Simulation summary

Q: What does LDA give for the copper zinc carbide CuZn$_7$C$_2$ in P4/mmm, tetragonal (with the lattice vectors of CuMn$_7$C$_2$)?
A: The mean distance to the nearest neighbour is 1.996 Å and the mean distance from the Zn site to its first shell of neighbours is 2.388 Å.

Q: What does PET-OMat-S (machine-learned potential) give for the magnesium zinc tungsten oxide MgZnW$_2$O$_8$ in P2, monoclinic?
A: The lowest optical phonon at the zone centre (negative if imaginary) is 105.8 cm⁻¹.

Task: estimate the PBE result for CsCl-type RhMn (biaxially strained by +2% in the (001) plane).
Answer: net magnetic moment 2.03 μB/atom

Q: What does PBEsol give for orthorhombic CsPbBr3 in Pnma (+2.4% biaxial strain in the (001) plane, other dimensions held)?
A: The energy relative to the unstrained cell is 4.187 meV/atom and the mean in-plane stress, positive in tension is 0.729 GPa.

Task: estimate the PBEsol result for Pb2MoO5 in C2/m.
Answer: volume 17.3 Å³/atom
As measured, Pb2MoO5 (C2/m) has a volume of 16.98 Å³/atom (diffraction).

Task: estimate the LDA result for the Ag-Cu-Ni-Bi compound AgCuNiBi in F-43m, cubic (with the lattice vectors of AgCuNiSn).
Answer: density of states within about 0.2 eV of the Fermi level 0.307 states/eV per atom, mean Fermi velocity 7.330 10⁵ m/s and largest spin moment on one atom 0.000 μB

Task: estimate the PET-OMat-S (machine-learned potential) result for beta-AuTi$_3$.
Answer: formation energy -0.37 eV/atom

Task: estimate the PET-OMat-S+D3(BJ) (machine-learned potential) result for Be$_2$RbBO$_3$F$_2$ in R32, rhombohedral (biaxially strained by -1.2% in the (0001) plane).
Answer: energy relative to the unstrained cell 2.949 meV/atom and mean in-plane stress, positive in tension -3.129 GPa

Task: estimate the GW (G0W0@PBEsol) result for Ge4SSe3 in Pm.
Answer: calculated smallest direct gap 1.297 eV

Q: What does PET-OMat-S+D3(BJ) (machine-learned potential) give for ordered Cs$_{0.75}$Li$_{0.25}$Ge in Pnma, orthorhombic?
A: The bulk modulus is 15 GPa.

Q: What does PBEsol give for the copper chromium oxide CuCrO$_2$ in C2/m, monoclinic (uniaxial [001] strain of +1.6%)?
A: The volume is 10.5 Å³/atom.
As measured, unstrained CuCrO2 (R-3m) has a volume of 10.91 Å³/atom (diffraction).

Q: What does PBE give for KSbO$_2$S in P4mm, tetragonal (under +6.75% shear between [001] and [110])?
A: The energy relative to the unstrained cell is 6.759 meV/atom and the shear stress is 1.624 GPa.

Task: estimate the PBEsol result for the potassium lanthanum hafnium oxide KLaHf$_2$O$_6$ in Amm2, orthorhombic.
Answer: volume 13.6 Å³/atom

Task: estimate the HSE06@PBE result for the sodium magnesium lanthanum arsenide NaMg$_4$LaAs$_4$ in P2/m, monoclinic.
Answer: calculated smallest direct gap 1.447 eV

Task: estimate the r2SCAN result for Ge7Si in P3m1 (+3% biaxial strain in the (0001) plane).
Answer: energy relative to the unstrained cell 21.93 meV/atom and mean in-plane stress, positive in tension 4.896 GPa

Task: estimate the PBE result for SiSe2 in Ibam.
Answer: calculated smallest direct gap 1.749 eV